Computed values

With DFT-PBEsol, we obtain for CdZnO₂ (No. 156) (remark: without LO-TO splitting) a highest-frequency Γ mode without LO–TO splitting of 535 cm⁻¹. Calculations on AlN (No. 216) (-2% uniaxial deformation along [001]) with DFT-r2SCAN (remark: without LO-TO splitting) yield a highest-frequency Γ mode without LO–TO splitting of 673 cm⁻¹. Measurements on AlN (F-43m) find a highest zone-centre phonon of 646 cm⁻¹ (film, infrared spectroscopic ellipsometry). Calculations on NiCu₂Al (No. 216) (under an applied pressure of 1.5 GPa) with EAM (force field) (remark: without LO-TO splitting) yield a highest-frequency Γ mode without LO–TO splitting of 286 cm⁻¹. With DFT (LDA), we obtain for a sheet of GaTe (remark: without LO-TO splitting) a highest-frequency Γ mode without LO–TO splitting of 291 cm⁻¹. With SevenNet-l3i5 (machine-learned potential), we obtain for TiN (remark: without LO-TO splitting) a highest-frequency Γ mode without LO–TO splitting of 486 cm⁻¹. With DFT-PBEsol, we obtain for KGeI₃ (No. 221) (remark: without LO-TO splitting) a highest-frequency Γ mode without LO–TO splitting of 40 cm⁻¹. Calculations on Ti₄MoN₅ (No. 187) with PET-OMat-S (machine-learned potential) (remark: without LO-TO splitting) yield a highest-frequency Γ mode without LO–TO splitting of 624 cm⁻¹. With RPBE, we obtain for InGa₂As₃ (No. 119) ((001) biaxial strain, ε = -0.8%) (remark: without LO-TO splitting) a highest-frequency Γ mode without LO–TO splitting of 245 cm⁻¹. Calculations on WNb₃ (No. 10) with DFT (LDA) (remark: without LO-TO splitting) yield a highest-frequency Γ mode without LO–TO splitting of 247 cm⁻¹. Calculations on ZrPtSi (No. 62) with r2SCAN+D3(BJ) (remark: without LO-TO splitting) yield a highest-frequency Γ mode without LO–TO splitting of 391 cm⁻¹. With PBE+D3(BJ), we obtain for Sb₂Te₃ (No. 166) ((0001) biaxial strain, ε = -2%) (remark: without LO-TO splitting) a highest-frequency Γ mode without LO–TO splitting of 175 cm⁻¹. Experimentally, unstrained Sb2Te3 (rhombohedral, R-3m) has a highest zone-centre phonon of 165 cm⁻¹ (Raman spectroscopy). With MACE-MPA-0 (machine-learned potential), we obtain for PbGeZrTiO6 (Pmm2) (remark: doubtful: it relaxed to a cell whose proportions differ from the given one's by over 8%; without LO-TO splitting) a highest-frequency Γ mode without LO–TO splitting of 806 cm⁻¹.